tetragonal Mn2PdZn (P4/mmm, No. 123) was studied in PET-OMat-S (machine-learned potential) (remark: not the ground state; without LO-TO splitting), where its maximum zone-center phonon frequency (no LO-TO splitting) equals 226 cm-1.
Within PBEsol, vacancy-ordered double perovskite Rb2SnBr6 (Fm-3m) (-2.25% biaxial strain in the (001) plane) (remark: doubtful) is found to have a directionally averaged hole effective mass (harmonic mean) of 0.956 m0.
trigonal Sr3ZnV2O9 (P-3m1, No. 164) was studied in r2SCAN, where its calculated band gap on the k-point mesh, which may exceed the true gap (0 if below 0.1 eV) equals 1.50 eV.
Experimentally, V5O9 (P-1) has a band gap of 0.2 eV. Within PBEsol, Magnéli phase V5O9 is found to have a calculated band gap E_g of 0.00 eV.
Within PBEsol, trigonal EuGeN2 (P3m1, No. 156) (-2% equibiaxial strain in (0001)) is found to have a cell length a of 3.403 Å, a c of 6.003 Å, a mass density of 6.965 g/cc, a mean nearest-neighbor separation of 1.978 Å, a shortest Eu–neighbor distance in the first coordination shell of 2.250 Å and a longest Eu–neighbour distance in the first coordination sphere of 2.512 Å.
Within PBE, rhombohedral Cu3Al2S6 (R3, No. 146) is found to have a calculated band gap E_g of 0.00 eV.
rhombohedral YLuSe2F2 (R-3m, No. 166) (+1.6% equibiaxial strain in (0001)) was studied in PBEsol, where its directionally averaged hole effective mass (harmonic mean) equals 0.420 m0, its E_strained − E_unstrained equals 4.791 meV atom⁻¹ and its average in-plane stress (tensile positive) equals 2.405 GPa.
Experimentally, unstrained AuTe2I (Pmma) has a volume of 30.24 Å³/atom (diffraction). AuTe2I (Pmma) (+1.5% biaxial strain in the (010) plane) was studied in PBE+D3(BJ), where its atomic volume equals 31.5 Å³ per atom.
monoclinic SiSn (C2/c, No. 15) was studied in optB86b-vdW, where its calculated band gap E_g equals 0.00 eV.
rhombohedral MgZnSn2O6 (R3, No. 146) was studied in LDA, where its directionally averaged hole effective mass (harmonic mean) equals 1.987 m0.
tetragonal Mn3Al (I4/mmm, No. 139) was studied in PBE, where its mean density of states in a window of roughly ±0.2 eV centred on E_F equals 0.925 states/eV per atom, its mean carrier speed at the Fermi energy equals 2.605 10⁵ m/s, its spin polarisation in the vicinity of the Fermi level equals -52.05 % and its highest spin moment of any atom equals 2.723 μB.
Experimentally, Ni (Fm-3m) has a volume of 10.94 Å³/atom (diffraction). Within PBEsol, Ni (Fm-3m) is found to have an atomic volume of 10.4 Å³ per atom.
trigonal BiInGa2O6 (P-3m1, No. 164) was studied in WC, where its directionally averaged hole effective mass (harmonic mean) equals 2.051 m0.
rhombohedral Li2TaNbO6 (R3, No. 146) (under biaxial strain of +2.4% in the (0001) plane, other dimensions fixed) was studied in LAK, where its directionally averaged hole effective mass (harmonic mean) equals 2.180 m0, its E_strained − E_unstrained equals 8.222 meV atom⁻¹ and its average in-plane stress (tensile positive) equals 5.694 GPa.
Within LDA, monoclinic Sb2BP2As (Cm, No. 8) is found to have a mean density of states in a window of roughly ±0.4 eV centred on E_F of 0.245 states/eV per atom.
As measured, unstrained PdTe2 (P-3m1) has a volume of 23.90 Å³/atom (113 K, diffraction). Within RPBE, 1T-palladium ditelluride (+2% equibiaxial strain in (0001)) is found to have an atomic volume of 26.7 Å³ per atom.
rhombohedral SnSi4C5 (R3m, No. 160) (+3% equibiaxial strain in (0001)) was studied in WC, where its directionally averaged hole effective mass (harmonic mean) equals 0.618 m0.
Within revPBE, cubic InAlO3 (Pm-3m, No. 221) (pressurized to 4 GPa) is found to have an atomic volume of 10.2 Å³ per atom.
Measurements on BaTiO3 (P4mm) find a smallest direct gap of 3.05 eV (tetragonal, single crystal, 298 K, from k^2 extrapolation, optical absorption edge). tetragonal barium titanate was studied in GW (G0W0 from LDA), where its calculated minimum direct band gap equals 3.979 eV.
rhombohedral V2IrNiSi2 (R3m, No. 160) was studied in PET-OMat-S (machine-learned potential), where its Voigt–Reuss–Hill shear modulus equals 30.69 GPa, its Young's modulus (Voigt–Reuss–Hill average) equals 86.51 GPa, its elastic stiffness constant C11 equals 220.3 GPa, its elastic stiffness constant C12 equals 113.9 GPa, its elastic stiffness constant C13 equals 134.2 GPa and its elastic stiffness constant C33 equals 235.8 GPa.
tetragonal NaLaPb2O6 (I-42m, No. 121) was studied in SevenNet-l3i5+D3(BJ) (machine-learned potential), where its atomic volume equals 14.6 Å³ per atom.
Within PBE+D3, SnS2 (P63/mmc) (remark: doubtful) is found to have a mean density of states in a window of roughly ±0.2 eV centred on E_F of 0.089 states/eV per atom.
In the lab, ZrO2 (P42/nmc) shows a static permittivity of 26 (tetragonal, ceramic, 298 K, at 100 kHz). tetragonal ZrO2 (zirconia) (P42/nmc, No. 137) was studied in PBEsol, where its static relative permittivity equals 50.0.
Within PET-OMat-S (machine-learned potential), tetragonal In2SbAs (P-4m2, No. 115) (P-4m2 atomic arrangement with 67% mixed pairs) is found to have an energy difference ΔE with respect to the P-4m2 arrangement having 33% dissimilar-atom pairs of 1.558 meV atom⁻¹.
Li3AgCl4 (R-3m) was studied in SevenNet-l3i5+D3(BJ) (machine-learned potential), where its elastic stiffness constant C44 equals 7.91 GPa.
Nb2W2As3P5 (Cm) (+1% uniaxial strain along [010]) was studied in PBEsol, where its atomic volume equals 15.9 Å³ per atom.
In the lab, unstrained GeO2 (P42/mnm) shows a volume of 9.21 Å³/atom (diffraction). argutite (germanium dioxide) (uniaxial [100] strain of -2%) was studied in PBEsol, where its atomic volume equals 9.4 Å³ per atom.
cubic Ca2HfZrO6 (Fm-3m, No. 225) (pressurized to 3 GPa) was studied in PBEsol, where its average electron effective mass equals 0.49 m0.
Within PBEsol, orthorhombic CsPbBr2I (Amm2, No. 38) is found to have a formation enthalpy of -1.32 eV per atom.
As measured, Ge (Fd-3m) has a Poisson's ratio of 0.28, a Knoop hardness of 7.65 GPa, a longitudinal speed of sound of 5.41 km/s and a transverse speed of sound of 3.1 km/s (293 K). As measured, Ge (diamond, Fd-3m) has a Debye temperature of 370 K (0 K). hexagonal-diamond germanium (P63/mmc, No. 194) was studied in PBE, where its elastic stiffness constant C44 equals 36.30 GPa, its isotropic Poisson ratio (VRH) equals 0.204, its Vickers hardness (empirical model) equals 6.602 GPa, its polycrystalline P-wave velocity equals 4.823 km/s, its aggregate shear-wave velocity V_S equals 2.941 km/s and its Debye temperature Θ_D from the average sound velocity equals 335.9 K.
orthorhombic MoTi2Al6 (C222, No. 21) was studied in PBEsol, where its mean density of states in a window of roughly ±0.2 eV centred on E_F equals 0.929 states/eV per atom.
trigonal MgCdZn2S4 (P3m1, No. 156) (under biaxial strain of +2% in the (0001) plane, other dimensions fixed) was studied in SevenNet-0 (machine-learned potential), where its E_strained − E_unstrained equals 7.262 meV atom⁻¹ and its average in-plane stress (tensile positive) equals 2.489 GPa.